According to SevenNet-l3i5 (machine-learned potential), In2GaAlAs4 (No. 6) (-1.5% biaxial strain in the (100) plane) has a volume of 26.1 Å³/atom. At the SevenNet-0 (machine-learned potential) level, a nanosheet of GeSb2Te4 (remark: doubtful: it includes the strain energy of another functional's geometry) shows a formation energy of -0.14 eV/atom. At the PBE0@PBE level, 1:2 ordered perovskite Ba3MgNb2O9 (-1.2% uniaxial strain along [0001]) shows a calculated band gap of 5.33 eV. At the PBE level, InBPAs (R3m) shows a formation energy of 0.29 eV/atom. At the PET-MAD-S 1.6 (machine-learned potential) level, PtHg3Se3Te (No. 123) (remark: without LO-TO splitting) shows a highest zone-center phonon of 171 cm-1. At the PBE level, La2CoZn8 (P4/mmm) shows a lattice constant a of 4.262 Å and a lattice constant c of 12.45 Å. According to WC, α-alane (AlH3) (at 4.5 GPa) has a lowest optical phonon at the zone centre (negative if imaginary) of 275.5 cm⁻¹. According to PET-MAD-S 1.6 (machine-learned potential), SnCd2F6 (No. 65) has a volume of 14.0 Å³/atom. According to LDA, CeOTe (No. 156) (remark: doubtful) has a density of states within about 0.2 eV of the Fermi level of 0.733 states/eV per atom and a spin polarisation near the Fermi level of 20.59 %. At the LDA level, Mg2SnGeO6 (No. 146) shows a density of 5.455 g/cm³, a mean distance to the nearest neighbour of 1.941 Å, a lattice constant a of 5.087 Å, a lattice constant c of 13.69 Å and a mean distance from the Mg site to its first shell of neighbours of 2.059 Å. At the PBEsol level, α-BiFeO3 shows a lattice constant a of 5.544 Å, a lattice constant c of 13.66 Å, a density of 8.575 g/cm³, a mean distance to the nearest neighbour of 2.012 Å, a shortest distance from Fe to its first shell of neighbours of 1.936 Å and a longest distance from Fe to its first shell of neighbours of 2.108 Å. In the lab, it shows a = 3.965 Å (rhombohedrally distorted perovskite, 300 K) and a density of 8.33 g/cm³ (rhombohedral R3c, powder, X-ray density, XRD Rietveld). According to PBE, face-centered cubic Co has an elastic Debye temperature of 507.0 K. As measured, it has a Debye temperature of 410 K (cubic). At the PBEsol level, hexagonal Laves phase TiFe2 (+3% uniaxial strain along [11-20]) shows a mean transverse strain of -0.916 %. At the PBEsol level, CsCl-type LuHg (No. 221) shows a volume of 23.2 Å³/atom. When it is measured, the volume is 23.46 Å³/atom (diffraction). At the r2SCAN+rVV10 level, Ga3B3N5As (No. 156) shows a volume of 10.0 Å³/atom. According to PBEsol, MnHfF6 (Fm-3m) has a magnetic moment of 0.62 μB/atom. At the PBE level, a nanosheet of PtO2 shows an ionization potential of 6.99 eV. At the MACE-MPA-0 (machine-learned potential) level, MgAs2O6 (No. 65) shows an elastic Debye temperature of 664.6 K. According to MACE-MPA-0 (machine-learned potential), HfTaSi4 (No. 13) has a volume of 15.3 Å³/atom. According to LDA, SrFCl (No. 129) has a calculated band gap of 5.54 eV. According to LDA, fcc Ni (spins alternating (001) planes) has a magnetic moment of 0.00 μB/atom. As measured, Ni (Fm-3m) has a saturation moment per atom of 0.6 μB (bulk). According to PBE, SnZn2O3 (P63mc) has an electron effective mass of 0.45 m_e. At the GFN1-xTB (tight binding) level, YIn4N5 (No. 87) (+1.5% biaxial strain in the (001) plane) shows a volume of 7.7 Å³/atom. At the rVV10 level, Mo4Se3Te5 (No. 6) shows a formation energy of -0.27 eV/atom. According to LAK, CoNi3Pt8 (No. 221) has a magnetic moment of 0.84 μB/atom. At the PET-MAD-S 1.6 (machine-learned potential) level, Ti4CN (No. 119) shows a volume of 12.9 Å³/atom. According to r2SCAN+rVV10, Ni3Sn2Bi2 (No. 8) (remark: doubtful: it includes the strain energy of another functional's geometry) has a formation energy of -0.07 eV/atom. At the optB88-vdW level, Mo4S3Se4Te (No. 156) shows a volume of 21.1 Å³/atom. At the PBE0@PBE level, a sheet of Hf3ZrSe8 (+2.25% biaxial strain in its plane) shows an ionization potential of 6.62 eV. At the r2SCAN level, TiNbAlC (No. 187) (+1.6% biaxial strain in the (0001) plane) shows a lattice constant a of 3.118 Å, a lattice constant c of 13.72 Å, a density of 5.167 g/cm³, a mean distance to the nearest neighbour of 2.329 Å, a shortest distance from Nb to its first shell of neighbours of 2.205 Å and a longest distance from Nb to its first shell of neighbours of 2.205 Å. According to EAM (force field), omega-Ti (-1.6% biaxial strain in the (11-20) plane) (remark: without LO-TO splitting) has a highest zone-center phonon of 288 cm-1. At the PBE level, NiCu4Zn5 (No. 123) (-1.6% biaxial strain in the (001) plane) (remark: doubtful) shows an energy relative to the unstrained cell of 0.295 meV/atom.